First-principles data

* Cs2NbSeBr5 (space group I4mm), (100) surface: the study of adsorption in HSE06+D4 (starting from r2SCAN+rVV10's structures) E_ads(H) from HSE06+D4 0.06 eV
* Ga₃O₁₄SbSi₂Sr₃ (space group P321): HSE cell volume per atom 13.2 A^3/atom
* Zn2Pb2SbP3 (space group C2): r2SCAN+rVV10 formation enthalpy -0.01 eV/atom
* HfN₄Zr₂ (space group Pnma): r²SCAN density ρ 8.25 g/cc, energy relative to the most stable decomposition products 78 meV atom⁻¹, energy of cohesion 7.02 eV/atom
* AlAuCuInTe₄(123) surface (space group I-4): r2SCAN+rVV10 (remark: may be polar) surface energy γ 0.51 J m⁻²
* CaPd3B (space group Pm-3m), no spin: r2SCAN+rVV10 formation enthalpy -0.55 eV/atom
* LiBi3Si2O9 (space group P21/c), neutral Si vacancy: r²SCAN change in net magnetic moment per vacancy 2 Bohr magnetons
* indium arsenate (InAsO₄) (space group Pbcn): r²SCAN formation enthalpy -1.60 eV/atom [experiment: InAsO4 (phase not stated): formation enthalpy = -233.8 kcal/mol (298 K)]
* strontium yttrium tantalate (Sr₂YTaO₆) (space group I4/m): r²SCAN computed minimum direct energy gap 4.48 eV [experiment: Sr2YTaO6 (P21/c): band gap = 4.7 eV (powder, diffuse reflectance)]
* Hf₂N₃Sc (space group P6₃/mmc): r²SCAN density ρ 10.55 g/cc, energy relative to the most stable decomposition products 119 meV atom⁻¹, energy of cohesion 7.15 eV/atom, DOS at the Fermi level 0.23 per eV per atom
* AuHo₂In₃ (space group P3m1): r²SCAN formation enthalpy -0.70 eV/atom
* Al₂CNb₃ (space group P4₁32): r²SCAN Wulff shape elongation 1, equilibrium crystal shape (ECS) flatness 1, weighted surface energy of the Wulff shape 2.459 J m⁻², formation energy ΔEf for a 5 nm crystallite -0.276 eV/atom, sphericity (Wulff construction) 0.98